Formula  Space group  Theory  Result  lab value
Rb2NaTiOF5  I4mm, No. 107  DFT (r2SCAN)  valence-band hole effective mass within the ab plane 6.0 mₑ; effective mass of holes in the c direction 10 mₑ  -
MgCr2SnSe6 (magnesium chromium tin selenide)  R3, No. 146  DFT (r2SCAN)  in-plane electron effective mass m*_ab 0.69 mₑ; c-axis electron effective mass 0.79 mₑ  -
Ti-Rh-Ir compound Ti2Rh3Ir3  Pm, No. 6  DFT (r2SCAN)  free-carrier plasma frequency 4.69 eV; rms electron group velocity at E_F 4.22 ×10⁵ m/s; ρ·λ 10.2 ×10⁻¹⁶ Ω m²; min. plasma freq. 4.58 eV; maximum plasma energy ħω_p 4.81 eV; electrical resistivity times electron mean free path (ρ·λ) for transport along the best axis 9.83 ×10⁻¹⁶ Ω m²  -
Rh-Pd-Pt compound Rh6PdPt2  P42/mnm, No. 136  DFT (r2SCAN)  DOS at the Fermi level 1.59 per eV per atom  -
Ba3Cu2Zn2Sb4 (barium copper zinc antimonide)  P-3m1, No. 164  r2SCAN+rVV10  computed bandgap energy 0.0 eV  -
MnSnF6  R-3  hybrid DFT (HSE06)  computed bandgap energy 4.1 eV  -
K(HF)2(AsF6)  C2/m, No. 12  DFT (r2SCAN)  V/N 14 Å³/atom  -
Ba-Au-In compound Ba2Au15In2  R-3m, No. 166  DFT (r2SCAN)  PDOS(E_F) of barium 5d orbitals per eV per atom of Ba 0.52; PDOS(E_F) of gold 5d orbitals per eV per atom of Au 0.11; PDOS(E_F) of indium 5s orbitals per eV per atom of In 0.073; PDOS(E_F) of indium 5p orbitals per eV per atom of In 0.82  -
CeVO4 (cerium vanadium oxide)  I41/amd, No. 141  r2SCAN+U  V/N 15 Å³/atom  volume = 14.73 Å³/atom (diffraction)
Ti4ZnInN2 (titanium zinc indium nitride)  P-6m2, No. 187  DFT (r2SCAN)  average QTAIM atomic volume of Ti 10.2 Å3; average QTAIM atomic volume of Zn 20.9 Å3; average QTAIM atomic volume of In 24.2 Å3; average QTAIM atomic volume of N 11.6 Å3  -
Ca-Pd-Au compound Ca4Pd2Au5  P2/m, No. 10  DFT (r2SCAN)  shortest Pd–Pd distance 2.62 Å; minimum palladium–gold bond distance d_min 2.67 Å; shortest Au–Au distance 2.80 Å; minimum calcium–palladium bond distance d_min 2.88 Å; minimum calcium–gold bond distance d_min 3.02 Å  -
NiOsF6  R-3  r2SCAN+U  mean Bader charge on nickel atoms 1.54 e; mean Bader charge on osmium atoms 2.39 e; mean Bader charge on fluorine atoms -0.66 e  -